Computed values

## BiHgO3Zn(10-1) surface (P2/m)
band alignment in G0W0 (on r2SCAN's bands) results
E_vac − E_VBM at the G0W0 level: 5.95 eV
one-shot GW electron affinity at the most stable facet: 3.75 eV

## wurtzite OZn (P6_3mc)
PBE0 results
computed Eg^dir: 3.19 eV
density: 5.67 g/cc
experiment: band gap = 3.35 eV (hexagonal), density = 5.67 g/cm³ (wurtzite, 300 K)

## Cd3TeO6 (R-3)
HSE06 hybrid DFT results
computed E_gap: 2.44 eV

## ordered Na0.2Li0.8(001) surface (I4/mmm)
RPBE results
Ead of H using RPBE: -0.36 eV

## Pd3Au/Pt/Ru(0001) surface
PBE results
d-band center εd: -2.02 eV
minimum exchange energy with the second layer: 0.18 eV
overpotential for the oxygen reduction reaction: 0.778 V

## Ba2LaPt2 (P-3m1)
r2SCAN+rVV10 results
formation energy from the elements: -0.86 eV per atom

## B4LaRu4 (P4_2/n)
DFT (PBE) results
formation energy from the elements: -0.47 eV per atom

## InO16Rh3V4 (P2/m)
r2SCAN meta-GGA results
formation energy from the elements: -1.96 eV per atom

## CsPt3 (P6_3/mmc)
DFT (PBE) results
volume per atom: 29.0 Å3/atom

## vacancy-ordered double perovskite Cl6Cs2Ti
r2SCAN+rVV10 results
density: 3.34 g/cc
energy relative to competing phases: -73 meV per atom
atomisation energy per atom: 3.83 eV per atom
experiment: density = 3.28 g/cm³ (298 K)

## Cl6InLiTl2(110) surface (Fm-3m), against: GaAs
band alignment (HSE06, as a correction to r2SCAN+rVV10) results
HSE06 conduction band offset relative to GaAs: -0.09 eV
valence-band discontinuity ΔEv seen by holes from GaAs (HSE06 hybrid functional): 3.01 eV
lowest carrier injection barrier from GaAs calculated with the HSE06 hybrid functional: -0.09 eV

## FOY (Fddd)
r2SCAN meta-GGA results
formation energy from the elements: -4.18 eV per atom
experiment: FOY (R-3m): formation enthalpy = -1235 kJ/mol, or -4.266 eV/atom (powder, 298 K, oxide melt drop solution calorimetry)

## AlCa3N3 (P6_3/m)
r2SCAN meta-GGA results
volume per atom: 16.0 Å3/atom

## AgSe (Fm-3m)
r2SCAN meta-GGA results
density: 7.56 g/cc
atomisation energy per atom: 2.76 eV per atom
D(EF): 0.529 per eV per atom

## IrLaP (I4_1md)
DFT (PBE) results
density: 9.64 g/cc
energy relative to competing phases: -50 meV per atom
atomisation energy per atom: 6.21 eV per atom
D(EF): 0.58 per eV per atom

## EuGaGeH (P3m1)
r2SCAN meta-GGA results
formation energy from the elements: -0.61 eV per atom